r2SCAN meta-GGA run on Li2Ti2NiPdIn2 (space group P-4m2) finished: volume = 15.1 Å³/atom
r2SCAN meta-GGA run on InSn2SbO8 (space group C2/c) finished: volume = 11.9 Å³/atom
r2SCAN+D4 run on 3R-MoS2 finished: volume = 18.1 Å³/atom; vs lab value: volume = 17.68 Å³/atom (diffraction)
r2SCAN meta-GGA run on NaLi3Be2F8 (space group Pmma) finished: volume = 9.9 Å³/atom
r2SCAN+U run on CuCo2O4 (space group I41/amd) finished: volume = 9.2 Å³/atom
r2SCAN meta-GGA run on Be5O4F2 (space group Amm2) finished: volume = 7.8 Å³/atom
r2SCAN+rVV10 run on Na3Cu3SeS2 (space group Cmcm) finished: volume = 18.1 Å³/atom
r2SCAN meta-GGA run on KNaIn2O4 (space group R-3m) finished: volume = 13.4 Å³/atom
r2SCAN+rVV10 run on Ir3Sn2Sb (space group Cmcm) finished: volume = 19.3 Å³/atom
r2SCAN meta-GGA run on LiYMgMoN4 (space group Pc) finished: volume = 13.6 Å³/atom
r2SCAN meta-GGA run on ordered TaGe0.5Si1.5 (space group P4mm) finished: volume = 14.9 Å³/atom
r2SCAN meta-GGA run on ScRh3O6 (space group R3) finished: volume = 10.9 Å³/atom
HSE06 hybrid DFT run on ZrTiRu2Rh2Al2 (space group I-42d) finished: volume = 14.4 Å³/atom
r2SCAN meta-GGA run on Sc3Zr2N5 (space group C2/m) finished: volume = 11.6 Å³/atom
r2SCAN meta-GGA run on ScNbN2 (space group C2/m), spin-unpolarized finished: volume = 10.9 Å³/atom
r2SCANh run on Sr2WO5 (space group Pnma) finished: volume = 13.6 Å³/atom